Formula	Symmetry	Case	Functional	Result	lab value
BaIn6	Cmmm	wavelength: 633, thickness: 10	PBEsol, for the best-conducting or the mean polarisation	energy of the lowest plasmon for the best-conducting or the mean polarisation 10.19 eV	-
elpasolite Cs2NaBiCl6	-	-	r2SCAN, of the electrons alone, at long wavelengths	birefringence 0.000; refractive index 1.722	-
K4ZrTiO6	Cm	-	DFT (r2SCAN)	net magnetic moment 0.00 μB/atom	-
Y3Ni4Ga7	Immm	-	r2SCAN, from the Fermi surface	mean plasma frequency 3.90 eV	-
Ba2Pd	I4/mmm	-	DFT (r2SCAN)	volume 40.4 Å³/atom	-
HfTe	P-6m2	-	DFT-PBEsol	formation energy -0.75 eV/atom	-
LiAgMgTe2	Pmc21	-	r2SCAN+rVV10	volume 26.8 Å³/atom	-
Ba4InSn3	Pmm2	-	DFT (r2SCAN)	formation energy -0.79 eV/atom	-
BaTl3	P63/mmc	-	isotropic Eliashberg theory in PBEsol	superconducting temperature by isotropic Eliashberg theory 2.0 K	-
ScMgRh2	Fm-3m	-	DFT (r2SCAN)	volume 15.6 Å³/atom	-
BaSrSn2P2	P4mm	-	DFT (r2SCAN)	density 4.72 g/cm³; energy above competing phases 30 meV/atom; cohesive energy 3.71 eV/atom; states at Fermi level 0.32 per eV per atom	-
Ca3Lu6Cu5Si5	P-6m2	-	DFT (r2SCAN)	net magnetic moment 0.04 μB/atom	-
NaAgAs2Te4	C2/m	-	hybrid DFT (HSE06)	theoretical least direct gap 0.80 eV	-
ferroelectric NaNO2	-	-	DFT (r2SCAN)	volume 13.0 Å³/atom	volume = 13.92 Å³/atom (diffraction)
CsPt2Bi2	P63/mmc	-	DFT (r2SCAN)	net magnetic moment 0.00 μB/atom	-
NaIrPbH6	F-43m	-	DFT (r2SCAN)	formation energy -0.22 eV/atom	-